First-principles data

NaLiBe2P2 (P-3m1), (11-20) surface, 5.5 Å film; hybrid DFT (HSE06); theoretical band gap E_g 2.0 eV
AlMo3V3 (P-1); hybrid DFT (HSE06); density of states N(E) averaged over approximately E_F ± 0.4 eV 0.572 states/eV per atom
ZnNiPt2 (I4/mmm), (100)-oriented surface, 7.8 Å film; DFT (PBEsol); magnetization M 0.2 μ_B/atom
In6Ti5Hf (Immm); MVS; density of states N(E) averaged over approximately E_F ± 0.4 eV 0.789 states/eV per atom
GaRhMn2 (F-43m); DFT (PBEsol) (remark: not the ground state; doubtful); density of states N(E) averaged over approximately E_F ± 0.4 eV 1.121 states/eV per atom; spin polarization near E_F -25.12 %
TaPd2 (Immm), Si substituting for Pd, 1 in 18; DFT (r2SCAN); a-axis lattice constant 2.840 Å; lattice parameter b 3.889 Å; unit-cell edge length c 8.408 Å; mean dopant–neighbour distance over the 12 closest atoms 2.790 Å; per-atom volume change ΔV/V_0 -0.378 %
hexagonal zinc monoselenide, Sn on the Zn site (SnZn), 1 in 18; hybrid DFT (HSE06); a-axis lattice constant 4.055 Å; unit-cell edge length c 6.702 Å; mean dopant–neighbour distance over the 4 closest atoms 2.833 Å; per-atom volume change ΔV/V_0 2.918 %
CuAgScY (F-43m), (110)-oriented surface, 9.7 Å film; DFT (r2SCAN); ⟨d_NN⟩ 2.756 Å; film thickness t from the outermost nuclear positions 7.951 Å; minimum nearest-neighbour distance 2.713 Å
Sc4ZrTaCo6 (I4/mmm); DFT (r2SCAN); polycrystalline Poisson's ratio ν (Hill average) 0.249; longitudinal acoustic velocity (polycrystalline average) 5.569 km/s; transverse sound velocity v_t of the polycrystalline aggregate 3.220 km/s; Debye temperature derived from elastic moduli 426.2 K
Zr2HfSTe5 (Cm); HSE06+D3(BJ); theoretical band gap E_g 0.0 eV
ordered Cd0.75Hg0.25Te (Amm2), S on the Te site (STe) (next to 4 Cd), 1 in 16; DFT (r2SCAN); a-axis lattice constant 4.629 Å; lattice parameter b 9.224 Å; unit-cell edge length c 12.97 Å; mean dopant–neighbour distance over the 4 closest atoms 2.595 Å; per-atom volume change ΔV/V_0 -2.013 %
Ga5In2PAs6 (Cm), Ge on the As site (GeAs) (site 1 of 6), 1 in 18; DFT (r2SCAN) (remark: doubtful); substitution energy 1.3 eV
Mn2ErGe2 (I4/mmm); DFT (r2SCAN); density of states N(E) averaged over approximately E_F ± 0.2 eV 1.440 states/eV per atom; spin polarization near E_F -79.39 %; largest single-site spin moment (m_max) 3.741 μB; vs experiment: ordered moment = 7.7 μB (for Er, 4.2 K, neutron powder diffraction)
orthorhombic lanthanum orthotantalate, Ba on the La site (BaLa), 1 in 4; DFT-LDA; net μ_spin per cell 0.999 μB; largest single-site spin moment (m_max) 0.326 μB
ThCr2Si2-type BaRu2As2 (I4/mmm), (101) surface, 3.9 Å film; rev-vdW-DF2; surface energy γ 1.3 J/m^2
In2Ga3AsSb4 (Imm2); hybrid DFT (HSE06); theoretical largest eigenvalue gap in the neighborhood of the Fermi level 0.284 eV; theoretical energy gap between occupied and unoccupied states 0.284 eV
scheelite gadolinium orthoniobate, (101)-oriented surface, 14.2 Å film; hybrid DFT (HSE06); ionization potential 6.3 eV
BPSe4 (I-4), (100)-oriented surface, 11.2 Å film; DFT (r2SCAN); ionization potential 5.5 eV
RhTeBr (C2/m), sheet, 2 layers; HSE06+D3; electron affinity (EA) 4.2 eV
Zn4Mg6Sr (P-6m2), neutral native Mg interstitial (Mg(i)), 33-atom cell; TM; density of states N(E) averaged over approximately E_F ± 0.4 eV 0.368 states/eV per atom
PtTiSr2O6 (I4/m), (100)-oriented surface, 8.2 Å film; DFT (PBEsol); theoretical band gap E_g 0.0 eV
LaIrRhAs2 (P4/nmm), (100) surface, 8.6 Å film; hybrid DFT (HSE06); E_vac − E_F 4.0 eV
Li2Na2Cs4Te3Se (Fmm2); DFT-LDA; heat of formation -1.1 eV atom⁻¹
Ca2IrNiO6 (C2/m), Pd substituting for Ir, 1 in 4; DFT (PBEsol) (remark: doubtful); substitution energy 1.1 eV
Nb2PdS6 (C2/m), sheet, 2 layers; r2SCAN+D3(BJ); E_vac − E_F 5.7 eV
BeMgSe2 (I-42d), (110)-oriented surface, 4.0 Å film; DFT (PBEsol); ionization potential 6.3 eV
In2Al3As2Sb3 (Cm); DFT (PBEsol); cell volume per atom 29 Å^3/atom
Na5RuO4 (C2/m); DFT (PBEsol); cell volume per atom 14 Å^3/atom
Ni5Ru (Amm2); DFT (PBEsol); magnetization M 0.5 μ_B/atom
Sn5MgTe6 (C2/m), (010)-oriented surface, 13.2 Å film; DFT (PBEsol); ionization potential 4.5 eV
Na3LaCl6 (R-3); DFT (PBEsol); lowest optical-branch frequency at the BZ center (negative for an imaginary mode) 67.94 cm-1
BaAg2SnS3Se (P1); DFT (PBEsol); a-axis lattice constant 6.363 Å; lattice parameter b 6.403 Å; unit-cell edge length c 6.440 Å; ρ_calc 5.378 g/cc; ⟨d_NN⟩ 2.538 Å; mean separation ⟨d⟩ between sulfur and its 2 closest neighbors 2.425 Å